Simulation summary

Task: estimate the EAM (force field) result for AlNi in R-3m.
Answer: mean atomic volume 12 Å³/atom
When AlNi (Pm-3m) is measured, the volume is 11.96 Å³/atom (diffraction).

Task: estimate the PET-OMat-S (machine-learned potential) result for HgCd₂Te₃ in #156.
Answer: mean atomic volume 37 Å³/atom

Task: estimate the DFT (PBEsol) result for SrO (strontium oxide) in #194 (input structure in space group P63/mmc).
Answer: mean atomic volume 20 Å³/atom
Measurements on SrO (Fm-3m) find a volume of 17.01 Å³/atom (diffraction).

Q: What does DFT-LDA give for HfW₂VN₂ in #99 (external pressure of 4 GPa)?
A: The mean atomic volume is 12 Å³/atom.

Q: What does SevenNet-0 (machine-learned potential) give for SrRuPt in #74?
A: The mean atomic volume is 20 Å³/atom.

Q: What does DFT (PBE) give for PbGe3Si2N8 in Pm (-1.2% uniaxial strain along [010])?
A: The mean atomic volume is 13 Å³/atom.

Task: estimate the DFT (PBEsol) result for Ga₂PAs in #8.
Answer: mean atomic volume 21 Å³/atom

Q: What does DFT (PBE) give for Ta₃Hf₅Si₈ in #25?
A: The mean atomic volume is 17 Å³/atom.

Task: estimate the rigid-ion Morse (force field) result for CoNiTi₂O₆ in #146 (uniaxially strained by +0.5% along [0001]).
Answer: mean atomic volume 11 Å³/atom

Q: What does DFT (PBEsol) give for monoclinic HfO2 in P21/c?
A: The mean atomic volume is 11 Å³/atom.
When it is measured, the volume is 11.53 Å³/atom (diffraction).

Task: estimate the GFN1-xTB (tight binding) result for In4GaAlN6 in P3m1.
Answer: mean atomic volume 16 Å³/atom

Q: What does DFT-LDA give for Ba₂ZrTiO₆ in #225?
A: The mean atomic volume is 13 Å³/atom.

Q: What does DFT (PBEsol) give for KLiO8I2 in R-3m (at 5 GPa)?
A: The mean atomic volume is 14 Å³/atom.

Task: estimate the MACE-MPA-0 (machine-learned potential) result for Co2Ni3Si10 in Immm (+1.6% uniaxial strain along [010]).
Answer: mean atomic volume 13 Å³/atom

Task: estimate the MACE-MPA-0 (machine-learned potential) result for TaW₂N₃ in #8.
Answer: mean atomic volume 10 Å³/atom

Q: What does DFT (PBEsol) give for SnGe₃Si₂N₈ in #6?
A: The mean atomic volume is 12 Å³/atom.

Task: estimate the MEAM (force field) result for Fe7Co6Ni in P2/m (+0.5% biaxial strain in the (001) plane).
Answer: mean atomic volume 12 Å³/atom

Task: estimate the PBE+D3(BJ) result for NbW3Se8 in Pmm2 (-2% uniaxial strain along [100]).
Answer: mean atomic volume 20 Å³/atom

Task: estimate the DFT (PBE) result for SnSi4C in Cm (-1.5% biaxial strain in the (010) plane).
Answer: mean atomic volume 20 Å³/atom

Task: estimate the DFT (PBE) result for MnHgPI in #156.
Answer: mean atomic volume 27 Å³/atom

Task: estimate the DFT (PBE) result for NbMoCo₆ in #187.
Answer: mean atomic volume 12 Å³/atom

Task: estimate the LAK result for NbBi in #109.
Answer: mean atomic volume 24 Å³/atom

Task: estimate the DFT (PBE) result for ScCu₂GaO₄ in #164 (external pressure of 12 GPa).
Answer: mean atomic volume 11 Å³/atom

Q: What does PBE+D3(BJ) give for InGaSbAs in #156?
A: The mean atomic volume is 29 Å³/atom.

Q: What does r2SCAN meta-GGA give for Sc₂O₂Te in #139?
A: The mean atomic volume is 16 Å³/atom.

Q: What does TPSS give for CdMg₂Bi₂ in #164?
A: The mean atomic volume is 29 Å³/atom.

Q: What does DFT (PBE) give for Al2NP in P3m1 (+2.4% uniaxial strain along [1-100])?
A: The mean atomic volume is 15 Å³/atom.

Q: What does MEAM (force field) give for MnCoFe₆ in #25?
A: The mean atomic volume is 12 Å³/atom.

Task: estimate the PET-OMat-S (machine-learned potential) result for Mg₂Pt in #180 (biaxially strained by -2% in the (10-10) plane).
Answer: mean atomic volume 19 Å³/atom

Q: What does DFT (PBEsol) give for Zn₈S₇Te in #156 (uniaxially strained by -1.2% along [11-20])?
A: The mean atomic volume is 20 Å³/atom.

Task: estimate the PET-OMat-S (machine-learned potential) result for Ta₃Al₅ in #47 (biaxially strained by +2% in the (001) plane).
Answer: mean atomic volume 17 Å³/atom

Task: estimate the DFT (PBEsol) result for CoPtCu₂ in #47.
Answer: mean atomic volume 12 Å³/atom